First-principles data

rhombohedral Pd₉Te₁₆N₂ (R3m), large pair separation by N12 → density of states within about 0.4 eV of the Fermi energy 0.567 states/eV per atom
hexagonal Sb₂Te by r²SCAN+rVV10 → density of states within about 0.4 eV of the Fermi energy 0.160 states/eV per atom
monoclinic Cu₅AsSe₆ (C2/m), neutral vacancy on the Se sublattice (site 2 of 2), supercell size: 36 atoms by v2-sregTM → density of states within about 0.4 eV of the Fermi energy 0.461 states/eV per atom
TaRhZn2 (P4mm), neutral Ta vacancy, 32-atom cell by HISS → density of states within about 0.4 eV of the Fermi energy 0.325 states/eV per atom
YGa2Sb (P4/mmm), Bi substituting for Sb, 1 in 8 by DFT-LDA → density of states within about 0.4 eV of the Fermi energy 0.378 states/eV per atom
rhombohedral Au₂Cu₃ (R3̄m), neutral vacancy on the Au sublattice, supercell size: 35 atoms by r²SCAN → density of states within about 0.4 eV of the Fermi energy 0.272 states/eV per atom
Cu3S2Cl2 (I213) by WC → density of states within about 0.4 eV of the Fermi energy 0.843 states/eV per atom
monoclinic Ca₃Au₉Sn₂ (C2/m), neutral He interstitial defect, supercell size: 28 atoms by SG4 → density of states within about 0.4 eV of the Fermi energy 0.356 states/eV per atom
AgCu3 (C2/m), Pd substituting for Cu (next to 4 Ag and 8 Cu), 8.33% Pd by WC → density of states within about 0.4 eV of the Fermi energy 0.299 states/eV per atom
tetragonal La₂BiO₂ (I4/mmm), H-on-O substitution, 1 of 10 replaced by DFT-LDA → density of states within about 0.4 eV of the Fermi energy 0.174 states/eV per atom
tetragonal Co₂B (I4/mcm) by r²SCAN → density of states within about 0.4 eV of the Fermi energy 0.657 states/eV per atom, spin polarization around the Fermi energy -60.71 %, maximum atom-resolved spin moment 1.398 μ_B [measured: ordered moment = 0.8 μB (tetragonal CuAl2-type, for Co)]
cubic CaPd₇ (Fm3̄m) by HSE → density of states within about 0.4 eV of the Fermi energy 0.836 states/eV per atom
SrNi4In2 (I4/mcm), Pb substituting for In, 1 in 8 by r²SCAN → density of states within about 0.4 eV of the Fermi energy 0.888 states/eV per atom
tetragonal rutile VO₂, Rh-on-vanadium substitution, 1 of 8 replaced by HSE → density of states within about 0.4 eV of the Fermi energy 0.072 states/eV per atom, spin polarization around the Fermi energy 98.84 %, total magnetic moment per cell 6 μ_B, maximum atom-resolved spin moment 1.129 μ_B
monoclinic Ir₃PtGe₄ (Pm) by r²SCAN → density of states within about 0.4 eV of the Fermi energy 0.349 states/eV per atom
trigonal Mg₃Y₃IrAgCu (P3) by r²SCAN → density of states within about 0.4 eV of the Fermi energy 0.725 states/eV per atom
ThIr2Ge2 (Cmme) by rMS-RPBEl → density of states within about 0.4 eV of the Fermi energy 0.494 states/eV per atom
6R-TaS₂, Ce-on-Ta substitution (site 2 of 2), 1 of 8 replaced by HSE06+D3(BJ) → density of states within about 0.4 eV of the Fermi energy 0.427 states/eV per atom
cubic VW (Pm3̄m) by r²SCAN+D3(BJ) → density of states within about 0.4 eV of the Fermi energy 0.860 states/eV per atom
tetragonal YSc₂Zn (P4/mmm), neutral antisite Y on the Zn sublattice, supercell size: 32 atoms by r²SCAN+SOC → density of states within about 0.4 eV of the Fermi energy 1.184 states/eV per atom
AlB2-type ScB₂, Ga-on-Sc substitution, x_Ga = 12.5% by r²SCAN+D3(BJ) → density of states within about 0.4 eV of the Fermi energy 0.271 states/eV per atom
hexagonal V₄AuCuC₂ (P6̄m2), Ni-on-Cu substitution, 1 of 4 replaced by HISS → density of states within about 0.4 eV of the Fermi energy 0.461 states/eV per atom
tetragonal Ba₂Mg₄InGa₃ (P4̄m2), Zn-on-Mg substitution (site 2 of 3), 1 of 16 replaced by HSE → density of states within about 0.4 eV of the Fermi energy 0.504 states/eV per atom
A15 Ta₃Au, Sb-on-Au substitution, 1 of 16 replaced by r²SCAN+SOC → density of states within about 0.4 eV of the Fermi energy 0.989 states/eV per atom
tetragonal Hf₂CN (I4₁/amd), O-on-N substitution, 1 of 8 replaced by GGA-PBEsol → density of states within about 0.4 eV of the Fermi energy 0.224 states/eV per atom
monoclinic ordered PdSe₀.₅S₁.₅ (P2₁), Te-on-Se substitution, 1 of 4 replaced by r²SCAN → density of states within about 0.4 eV of the Fermi energy 0.133 states/eV per atom
B2 ScAu, Cd-on-Sc substitution, 1 of 16 replaced by HSE → density of states within about 0.4 eV of the Fermi energy 0.494 states/eV per atom
orthorhombic AuAl (Pnma), Zn-on-Al substitution, x_Zn = 25% by DFT-LDA → density of states within about 0.4 eV of the Fermi energy 0.234 states/eV per atom
monoclinic Pb₄S₃ (C2/m) by HSE → density of states within about 0.4 eV of the Fermi energy 0.308 states/eV per atom
monoclinic Sc₄SiAsS₂ (P2/m), Sn-on-As substitution, 1 of 4 replaced by r²SCAN+SOC (remark: doubtful: the average over energy may be far from the value at the Fermi level itself, and can even change the other way) → density of states within about 0.4 eV of the Fermi energy 0.256 states/eV per atom
tetragonal SrSc₂In₃ (P4/mmm), Pb-on-In substitution (14-fold site), 1 of 12 replaced by r²SCAN+SOC → density of states within about 0.4 eV of the Fermi energy 0.694 states/eV per atom
orthorhombic MgSc₃Pt₂ (Pmc2₁), neutral vacancy on the Pt sublattice (next to 4 Mg and 5 Sc), supercell size: 24 atoms by MS-PBEl → density of states within about 0.4 eV of the Fermi energy 0.868 states/eV per atom